Computed values

r2SCAN predicts that monoclinic Ga2S3 in Cc has a theoretical band gap of 2.32 eV. In the lab, it shows a band gap of 3.05 eV (monoclinic, single crystal, 300 K, thermoreflectance).
PBEsol predicts that La₄Pt₂Au in I-42d, No. 122 has a formation energy of -0.84 eV per atom.